Calculated properties

Crystal, Space group, System, Functional, Remark, Result, measured
tetragonal Ba3Sc2Cr2As2O5, I4/mmm, -1% isotropic strain within the (100) plane, GGA-PBEsol, -, net spin moment 0.00 μ_B/atom, -
PtAuF6, R-3, at 4 GPa, r²SCAN, -, cell length a 4.947 Å; D_calc 8.215 g cm⁻³; average nearest-neighbour interatomic distance 1.981 Å, -
orthorhombic tridymite (silica), C2221, -, GGA-PBEsol, -, mean atomic volume 15.3 A^3/atom, volume 15.08 Å³/atom (diffraction)
Pu2Pt2Sn, P4/mbm, -, PBEsol+SOC, -, net spin moment 1.83 μ_B/atom, -
tetragonal Sr4ZnCdPb4O2S12, P-4, -, DFT-LDA, doubtful, hole effective mass (harmonic mean over directions) 1.365 m0, -
orthorhombic Co3Pb, Cmcm, -, GGA-PBEsol, -, mean atomic volume 13.4 A^3/atom, -
monoclinic HfTi3Se8, C2/m, +1.5% isotropic strain within the (001) plane, r²SCAN, -, E(ε) − E(0) 2.666 meV per atom; average of the two in-plane principal stresses (tension taken as positive) 1.358 GPa, -
monoclinic cobalt monogermanide, C2/m, -, GGA-PBEsol, -, formation enthalpy -0.30 eV atom⁻¹, -
tetragonal Pb4SnSTe4, I4mm, -, r2SCAN+rVV10, -, mean atomic volume 32.4 A^3/atom, -
orthorhombic RhAgCu2, Pmm2, -, PET-OMAD-S (machine-learned potential), -, mean atomic volume 13.3 A^3/atom, -
Sr2Ge3Se8, C2/m, -, PBEsol+D3, doubtful: it includes the strain energy of another functional's geometry, formation enthalpy -0.63 eV atom⁻¹, -
PtS, P42/m, -1% biaxial strain in the (100) plane, r²SCAN, -, mean atomic volume 17.1 A^3/atom, unstrained PtS (P42/mmc): volume 18.36 Å³/atom (diffraction)
3R-niobium disulfide, -, under 4 GPa pressure, GFN1-xTB (tight binding), -, density of states N(E) averaged over approximately E_F ± 0.2 eV 1.296 states/eV per atom; ⟨v_F⟩ 1.337 10⁵ m/s, -
hexagonal PrNi5, P6/mmm, "+2.4% biaxial strain in (0001), no Poisson relaxation", PBEsol+SOC, -, largest single-atom μ_orb (magnitude) 1.256 μ_B, -
rhombohedral AgSmS2, R-3m, -, GGA-PBEsol, -, net spin moment 1.25 μ_B/atom, -
orthorhombic CaZnO2, Pmmn, -, HSEsol, -, calculated lowest direct band-gap energy E_dir 4.446 eV; hole effective mass (harmonic mean over directions) 0.840 m0, -